Measurements on BiOF (P4/nmm) find a volume of 14.57 Å³/atom (diffraction). With DFT-PBEsol, we obtain for BiOF (Pbcm) an atomic volume of 14.6 Å^3/atom.
Calculations on MgZnTe2 (P3m1) (-1.2% biaxial strain in the (0001) plane) with PBE+D3 yield a harmonic mean of the directional hole effective masses of 0.310 m0, an E(ε) − E(0) of 2.348 meV per atom and a half-trace of the in-plane stress tensor (compression negative) of -0.989 GPa.
Calculations on Zn3CuO4 (C2/m) with DFT-r2SCAN yield a total magnetic moment per atom of 0.12 Bohr magnetons per atom.
Calculations on ordered Cd0.5Hg0.5Se (R3m) with DFT-PBEsol yield a VRH shear modulus G of 14.34 GPa, an aggregate Young's modulus Y (VRH) of 39.39 GPa, a ΔE (vs. P3m1 phase) of -3.58 meV per atom, a Voigt-Reuss-Hill Poisson ratio ν_VRH of 0.373, an aggregate compressional wave velocity VP of 3.223 km/s and a transverse sound velocity vt of the polycrystalline aggregate of 1.449 km/s.
Calculations on PtMn3 (Pm-3m) with DFT-PBEsol (remark: not the ground state) yield a total magnetic moment per atom of 0.41 Bohr magnetons per atom.
Calculations on CuNa3O3 (P42/mnm) (+1.5% biaxial strain in the (110) plane, other dimensions held) with DFT (LDA) yield a theoretical direct gap Eg,dir of 1.120 eV.
With SevenNet-0 (machine-learned potential), we obtain for MnTaZr (Imma) (remark: doubtful: it relaxed to a cell whose proportions differ from the given one's by over 8%) a VRH shear modulus G of 29.05 GPa and an aggregate Young's modulus Y (VRH) of 82.50 GPa.
With LAK, we obtain for a sheet of Sc2SSeTe a harmonic mean of the directional hole effective masses of 0.219 m0.
With r2SCANh, we obtain for CuAgCl2 (R-3m) (at 16 GPa) a theoretical band gap of 1.67 eV.
Calculations on AlScLa2O6 (P4/mmm) (at 5 GPa) with DFT-PBE yield an a of 3.937 Å, a c of 7.738 Å, a density ρ of 6.171 g/cm3, an average nearest-neighbor distance of 2.071 Å and a mean bond length between the Sc site and its 6 nearest neighbours of 1.998 Å.
Calculations on Pb3SSe2 (P-3m1) with DFT-PBE (remark: doubtful) yield a harmonic mean of the directional hole effective masses of 0.125 m0.
Calculations on Ti2C (Fd-3m) (+1% biaxial strain in the (001) plane) with DFT-PBEsol yield a density ρ of 4.538 g/cm3, an average nearest-neighbor distance of 2.084 Å, a minimum first-shell distance around Ti of 2.084 Å, a longest Ti bond length in the first coordination shell of 2.097 Å and a strain perpendicular to the (001) plane of -1.079 %.
With PBE+U, we obtain for MnAg2SiO4 (P-3m1) (+4.5% biaxial strain in the (0001) plane) a total magnetic moment per atom of 0.41 Bohr magnetons per atom.
Measurements on Se (amorphous) find a longitudinal speed of sound of 1.84 km/s (290 K) and a transverse speed of sound of 0.96 km/s (290 K). Measurements on Se (phase not stated) find a Debye temperature of 150 K (calorimetric, Debye fit near T/theta = 0.3). With CHGNet 0.3.0 (machine-learned potential), we obtain for Se (Pm-3m) an aggregate compressional wave velocity VP of 4.202 km/s, a transverse sound velocity vt of the polycrystalline aggregate of 1.405 km/s and a θD from elastic constants of 170.3 K.
Calculations on Ga4Al4P7Sb (Pm) with GFN1-xTB (tight binding) yield an atomic volume of 22.5 Å^3/atom.
With DFT-PBE, we obtain for Ti6HfC7 (R-3m) (at 12 GPa) an atomic volume of 10.1 Å^3/atom.
With LAK, we obtain for Nb6AlAs (Pm-3) a density of electronic states g(E) within roughly 0.2 eV on either side of the Fermi level of 1.305 states/eV per atom.
Calculations on a sheet of GaTe with DFT-PBEsol yield an ionization potential (IP) of 5.36 eV.
Calculations on ordered InTe0.25Se0.5S0.25 (Cm) with revPBE yield a harmonic mean of the directional hole effective masses of 0.625 m0.
With DFT-PBEsol, we obtain for ZrMo2TiSi4 (Pmm2) an atomic volume of 15.5 Å^3/atom.
With rev-vdW-DF2, we obtain for WHfN2 (Cm) an atomic volume of 10.9 Å^3/atom.
With DFT-PBEsol, we obtain for a sheet of GeSe2 (+3.2% biaxial strain in its plane) an ionization potential (IP) of 6.01 eV.
With DFT-PBE, we obtain for WGeSi (I4mm) (+2% biaxial strain in the (001) plane) a density of electronic states g(E) within roughly 0.2 eV on either side of the Fermi level of 0.158 states/eV per atom, a Fermi-surface average of vF of 4.610 10⁵ m/s, an E(ε) − E(0) of 15.35 meV per atom and a half-trace of the in-plane stress tensor (compression negative) of 8.236 GPa.
Calculations on Mg3Hf2O7 (Cmc21) (+3% biaxial strain in the (001) plane) with DFT-r2SCAN yield an a of 19.05 Å, a lattice parameter b of 5.484 Å, a c of 5.337 Å, a density ρ of 6.458 g/cm3, an average nearest-neighbor distance of 2.044 Å and a minimum first-shell distance around Hf of 2.052 Å.